Computed values

HSE06 gives triclinic Al3GaO12Y4 (space group P-1) a calculated smallest direct gap of 7.378 eV.
r2SCAN predicts that tetragonal Fe3Hf4Rh (space group P4/mmm) has a volume of 15.9 Å³ per atom.
TASK gives tetragonal Np2Rh2Sn (space group P4/mbm) (uniaxially strained by +2% along [001]) a density of states within about 0.2 eV of the Fermi level of 1.873 states/eV per atom, a spin polarisation near the Fermi level of 81.80 % and a largest spin moment on one atom of 3.909 μB.
MACE-MPA-0 (machine-learned potential) predicts that monoclinic BiN6Nb2 (space group C2/m) (remark: doubtful: it relaxed to a cell whose proportions differ from the given one's by over 8%) has a shear modulus (Hill average) of 31.19 GPa, a Young's modulus (Hill average) of 85.74 GPa, a Poisson's ratio (Hill average) of 0.374, a longitudinal speed of sound in a polycrystal of 4.956 km/s, a transverse speed of sound in a polycrystal of 2.220 km/s and an elastic Debye temperature of 309.7 K.
r2SCAN gives orthorhombic TiY5Zn6 (space group Immm) a formation energy of -0.32 eV per atom.
PBEsol predicts that MnCu7 (space group I4/mmm) has a density of states within about 0.4 eV of the Fermi level of 0.436 states/eV per atom and a largest spin moment on one atom of 3.585 μB.
PBEsol+SOC predicts that cubic Ru3Ta (space group Pm-3m) has a density of states within about 0.2 eV of the Fermi level of 1.100 states/eV per atom, a mean Fermi velocity of 4.785 10⁵ m/s, a shear modulus (Hill average) of 146.2 GPa, a Young's modulus (Hill average) of 378.2 GPa, an elastic constant C11 of 436.7 GPa and an elastic constant C12 of 238.8 GPa.
rev-vdW-DF2 predicts that orthorhombic AsPbSe (space group Pnna) has a density of states within about 0.4 eV of the Fermi level of 0.422 states/eV per atom.
EAM (force field) gives Pd5Cu4 (space group I4/mmm) a lowest optical phonon at the zone centre (negative if imaginary) of 110.8 cm⁻¹.
r2SCAN gives Mn2Zn5Ga (space group Pbam) a lattice constant a of 5.402 Å, a lattice constant b of 10.80 Å, a lattice constant c of 3.790 Å, a density of 7.607 g/cm³ and a mean distance to the nearest neighbour of 2.647 Å.
PET-MAD-S 1.6+D3(BJ) (machine-learned potential) gives CaMgSn2P4 (space group I-4) a bulk modulus of 52 GPa.
PBEsol gives tetragonal AuK3Na2O2Te (space group P-4m2) a calculated smallest direct gap of 1.722 eV.
TPSS gives orthorhombic Ca3Y (space group Cmmm) (under 6 GPa pressure) a density of states within about 0.2 eV of the Fermi level of 1.591 states/eV per atom and a mean Fermi velocity of 1.626 10⁵ m/s.
As measured, TiAg (P4/nmm) has a formation enthalpy of -3.199 kJ/mol (powder, direct synthesis calorimetry). PBEsol gives TiAg (space group Pm-3m) a formation energy of 0.12 eV per atom.
PBEsol predicts that tetragonal Fe2MoNi5 (space group I4/mmm) (remark: doubtful) has a density of 9.339 g/cm³, a mean distance to the nearest neighbour of 2.486 Å, a lattice constant a of 4.972 Å, a lattice constant c of 7.210 Å and a mean distance from the Mo site to its 12 nearest neighbours of 2.507 Å.
PBEsol gives TiRh5Ni2 (space group I4/mmm) a volume of 13.0 Å³ per atom.